Calculated properties

With MS-PBEl, we obtain for SrZn₄Ge₃ [#123] a volume of 19.4 Å³ per atom.

Calculations on Sc₂AuAl [#123] with mBEEF yield a volume of 19.4 Å³ per atom.

Calculations on ordered Mg₀.₂₅Cd₀.₇₅O [#115] with DFT-PBEsol yield a volume of 14.9 Å³ per atom.

With BEEF-vdW, we obtain for MgNi2 [Pnma] a volume of 13.0 Å³ per atom. As measured, MgNi2 (P63/mmc) has a volume of 13.29 Å³/atom (diffraction).